DFT results

Ga-doped Si (10^18.8 cm⁻³) grown at 950 °C / VASP (PBEsol) / log10 of the free hole concentration p in cm⁻³ 18.80 / acceptor binding energy 0.0362 eV / log10(compensating charge concentration [cm^-3]) 12.37 / chemical-potential supersaturation -0.324 eV
CaPtGe (space group Pnma) / PBE / net spin moment 0.0 Bohr magnetons per atom
Na2ScO2F (space group P-3m1) / BEEF-vdW / E_f -2.9 eV/atom
Si: the Si(001) surface with 3 O and 1 H added, structure abe09b / r2SCAN / E − E_start -0.35 eV
B-doped SiGe (10% Ge, [B] = 10^19.45 cm⁻³) grown at 425 °C / VASP (PBEsol with hybrid band edges) / log10 of the free hole concentration p in cm⁻³ 19.45 / acceptor binding energy 0.0254 eV / chemical-potential supersaturation 0.564 eV
1.05 µm layer of doped (1 × 10¹⁵/cm³) AlAs / PBEsol / formation energy with respect to the binary compounds 0.0 meV/atom
rutile zinc difluoride (space group P42/mnm) / r2SCAN / ρ 4.96 g/cm³ / formation energy with respect to competing phases -2559 meV/atom / energy of cohesion 3.67 eV/atom [measured: density 4.9 g/cm³ (tetragonal), cohesive energy 244.8 kcal/mol, or 3.539 eV per atom]
KNaS (space group Pnma) / r2SCAN+rVV10 / ρ 2.13 g/cm³ / formation energy with respect to competing phases -39 meV/atom / energy of cohesion 3.02 eV/atom
NiPt2Zn (space group P4/mmm) / r2SCAN / atomic volume 14 Å3/atom
Y2TeS2 (space group Immm) / r2SCAN / ρ 4.05 g/cm³ / formation energy with respect to competing phases 0 meV/atom / energy of cohesion 5.45 eV/atom
CaNi4Zn2 (space group P42/mnm) / PBE / atomic volume 14 Å3/atom
KInCl2 (space group Cmcm) / TASK / theoretical min. direct gap minus Eg (TASK mGGA) 0.40 eV
ZnMoO4 (zinc molybdate) (space group P2/c) / DD-r2SCANH with spin-orbit coupling / theoretical energy gap 4.0 eV [measured: band gap 3.22 eV (wolframite)]
GaSb doped to 10^20.62 atoms/cm³ with zinc and to 10^20.3 atoms/cm³ with tellurium (grown at 700 °C, anion share 0.9) / VASP (PBEsol with hybrid band edges) / log10 of the free hole concentration p in cm⁻³ 20.33 / log10(compensating charge concentration [cm^-3]) 19.72 / base-10 logarithm of the equilibrium solubility in cm⁻³ 20.69 / chemical-potential supersaturation -0.0743 eV
Na2PtO2 (space group Immm) / r2SCAN / atomic volume 14 Å3/atom [measured: volume 13.71 Å³/atom (diffraction)]
anti-CdCl2-type diyttrium carbide / r2SCAN+rVV10 / theoretical energy gap 0.0 eV [measured: band gap 0 eV (metallic, no gap)]
CuCrS2 (copper chromium disulfide) (space group R3m) / r2SCAN / net spin moment 0.0 Bohr magnetons per atom
β-gallium(II) selenide (space group P63/mmc) / r2SCAN+rVV10 / ρ 5.02 g/cm³ / formation energy with respect to competing phases -90 meV/atom / energy of cohesion 3.54 eV/atom [measured: density 5.03 g/cm³ (hexagonal)]
CsC2 (space group P63/mmc), (0001) slab / r2SCAN+rVV10 / work function Φ 2.0 eV
IrGa3 (space group Cmcm) / r2SCAN / atomic volume 17 Å3/atom
Na-doped SnSe (10^16 cm⁻³) grown at 300 °C with an anion share of 1 / our DFT code (r2SCAN) (remark: in holes, at the solubility limit) / log₁₀(doping limit/cm⁻³) 19.93
RbNa3Th2P4 (space group P-3m1) / r2SCAN+rVV10 / E_f -0.9 eV/atom
NaCaBiCl6 (space group P312) / r2SCAN+rVV10, averaged at 300 K / average hole effective mass 1.17 mₑ
Li2BeH4 (lithium tetrahydroberyllate) (space group Fd-3m) / r2SCAN+rVV10 / E_f -0.3 eV/atom